Simulation summary

| Compound | Symmetry | System | observed | Method | Calculated E_gap [eV] |
|---|---|---|---|---|---|
| MnP-type nickel monosilicide | - | ε = +2.25% along [010], all other strain components zero | unstrained NiSi (Pnma): band gap = 0 eV (a metal, no gap) | HISS | 0.00 |
| HfZr2Cu | P4/mmm, tetragonal | (001)-plane biaxial strain: +1.6% | - | LDA | 0.00 |
| Rh2In2Sn | P-3m1, trigonal | (0001)-plane biaxial strain: -1.5% | - | HSEsol | 0.00 |
| MgLaGe2 | P4/mmm | on the lattice of MgLaSn2 | - | HSE06 | 0.00 |
| Cd3SSe2 | Immm, orthorhombic | - | - | HISS | 0.78 |
| Sc3RhIn3Si2 | P-62m, hexagonal | - | - | HSE06 | 0.00 |
| scandium orthoaluminate (ScAlO3) | Pmc21, orthorhombic | in the YAlO3 lattice | - | HISS+SOC | 6.10 |
| HfWSe4 | C2/m | - | - | HISS | 0.00 |
| BeCd3Se2Te2 | Pmm2 | - | - | HSE12s | 1.56 |
| dibismuth tritelluride (Bi2Te3) | C2/m, monoclinic | - | Bi2Te3 (Sb2Te3 type): band gap = 0.13 eV (single crystal, 290 K, indirect, nearly intrinsic crystal, optical transmission) | r2SCAN+D3(BJ) | 0.71 |
| Zr4SnC2Sb | P-6m2 | - | - | HSE06 | 0.00 |
| MgZnTe2 | P-4m2, tetragonal | - | - | DD-RSH-CAM | 2.76 |
| Cs2Pd2CoS4 | Fmmm, orthorhombic | - | - | r2SCAN0 | 2.86 |
| CoNi5 | P4/mmm, tetragonal | - | - | PBEsol | 0.00 |
| Pd2Tl3 | P-3m1 | -0.8% biaxial strain in the (10-10) plane | - | PBEsol+DMFT | 0.00 |
| GeTiO4 | C2221, orthorhombic | in the GeSiO4 lattice | - | HSE03 | 5.53 |
| CsKAuCl | R3m, rhombohedral | - | - | DD-r2SCANH | 4.47 |
| Sc2S2Te | Immm, orthorhombic | (100)-plane biaxial strain: +3% | - | M08-HX | 3.77 |
| Cd2Zn2STeSe2 | Amm2, orthorhombic | - | - | HSE06 | 1.09 |
| La4O | Pm-3m | -0.8% biaxial strain in the (110) plane | - | WC | 0.00 |
| Sc3As2S | Immm, orthorhombic | (100) plane strained biaxially by -3%, remaining dimensions unchanged | - | r²SCAN | 0.00 |
| GdHAt2 | P63/mmc, hexagonal | in the LuHAt2 lattice | - | MGGAC | 2.62 |
| Sc2NbVO7 | Cm, monoclinic | - | - | PBEsol+DMFT | 1.22 |
| La4O2TeS3 | Cm | - | - | evGW0@r2SCAN | 1.94 |
| NbPd2Sn | Fm-3m, cubic | - | - | HSE06 | 0.00 |
| Rb2PdS2 | Immm, orthorhombic | - | - | PBE0 | 2.99 |
| ferroelectric lithium metatantalate | - | - | band gap = 4.53 eV (powder, diffuse reflectance) | r2SCAN+D3(BJ)-ATM | 4.39 |
| InAlPAs | Pmc21, orthorhombic | in the InAlPSb lattice | - | HSE06 | 1.08 |
| Li10N3Br | P-6m2, hexagonal | (0001)-plane biaxial strain: -1% | - | HSE06 | 2.51 |
| In2GaAlP3Bi | Cm | - | - | HSE06 | 0.49 |
| silicon(IV) sulfide (SiS2) | Pna21, orthorhombic | (001)-plane biaxial strain: +1.5% | - | HISS | 4.73 |
| MgCdTe2 | I-42d, tetragonal | - | - | r²SCAN | 2.10 |